DFT results

We ran HSE06 on MgZn3Ge4As8 (P1) and found that its computed band gap is 1.08 eV.
When GaInNAs (Pmn2_1) is calculated with HSE06, the computed band gap is 0.00 eV.
We ran HSE06 on Pb4GeSn3 (Cmm2) and found that its computed band gap is 0.00 eV.
When Ir2Si3 (P-3m1) is calculated with OFR2, the computed band gap is 0.00 eV.
When GeSiC2 (P-4m2) (at 2 GPa) is calculated with GFN1-xTB (tight binding), the computed band gap is 2.22 eV.
When Mg4SnS4Te (R3m) is calculated with HSE06, the computed band gap is 1.25 eV.
We ran r2SCANh on Sr3La2O5Te (P4/mmm) and found that its computed band gap is 1.80 eV.
We ran HSE03 on GaBAs2 (P3m1) and found that its computed band gap is 0.63 eV.
We ran LDA on NaRhSe2 (R-3m) and found that its computed band gap is 0.48 eV.
We ran evGW@r2SCAN on CsRbSrCaAs2 (Pmm2) and found that its computed band gap is 2.22 eV.
We ran r2SCAN on Al2TaC3 (P-3m1) (-2% biaxial strain in the (10-10) plane) and found that its computed band gap is 0.00 eV.
When ZrTaC2 (P-3m1) is calculated with HSE06, the computed band gap is 0.00 eV.
When AuBGeO4 (I-4) (on the lattice of AgBGeO4) is calculated with r2SCAN0, the computed band gap is 3.01 eV.
We ran PBEsol+DMFT on TiWAl (P63/mmc) and found that its computed band gap is 0.00 eV.
When Ba4S3Se (Pm-3m) is calculated with HSE06, the computed band gap is 3.02 eV.
We ran MGGAC on SrAgSCl (P4/nmm) and found that its computed band gap is 2.00 eV.
We ran HSE06 on YScAl2Ge2 (Pm) and found that its computed band gap is 0.00 eV.
We ran PBEsol on MgHg2Te3 (Cmc2_1) and found that its computed band gap is 0.31 eV.
When L12 TiCo3 (Pm-3m) (+1.2% biaxial strain in the (110) plane) is calculated with MS-B86bl (remark: doubtful), the computed band gap is 0.00 eV.
When ZrTi2SnS8 (P2/m) (+0.75% biaxial strain in the (001) plane) is calculated with HSE12s, the computed band gap is 0.69 eV.
We ran AM05 on NbVB8 (C2/m) and found that its computed band gap is 0.00 eV.
Measurements on BaSrZnWO6 (Fm-3m) find a band gap of 3.5 eV (powder, 295 K, diffuse reflectance). When BaSrZnWO6 (F-43m) is calculated with r2SCAN0+SOC, the computed band gap is 5.53 eV.
When Pb3ZnTe4 (C2/m) (on the lattice of Pb3CdTe4) is calculated with HSE06, the computed band gap is 0.56 eV.
When La3ZnN (P4/mmm) is calculated with HSE06, the computed band gap is 0.00 eV.
We ran LDA on Al2PSb (Pmc2_1) (-0.5% biaxial strain in the (001) plane) and found that its computed band gap is 0.79 eV.
In experiments on unstrained Ca3N2 (α, anti-bixbyite, Ia-3), the band gap is 1.55 eV. When tricalcium dinitride (Ca3N2) (P-3m1) (+2.4% biaxial strain in the (10-10) plane) is calculated with TPSSh, the computed band gap is 2.10 eV.
When BaZrN2 (P4/nmm) at ambient pressure is measured, the band gap is 1.97 eV (polycrystal, optical absorption edge). When BaZrN2 (P4/nmm) (at 8 GPa) is calculated with DD-PBE0, the computed band gap is 1.93 eV.
We ran rev-vdW-DF2 on Li3Tl (Fm-3m) and found that its computed band gap is 0.00 eV.
We ran HSE06+D3(BJ) on BiSbTe3 (C2/m) and found that its computed band gap is 0.75 eV.
We ran HSE06 on Cs2CaCl2I2 (I4/mmm) (-1.5% uniaxial strain along [100]) and found that its computed band gap is 5.42 eV.
We ran HISS on CsCl-type RhIn (Pm-3m) (-1.6% biaxial strain in the (110) plane) and found that its computed band gap is 0.00 eV.
We ran r2SCAN on Ta3In (P4/mmm) (+0.8% uniaxial strain along [001]) and found that its computed band gap is 0.00 eV.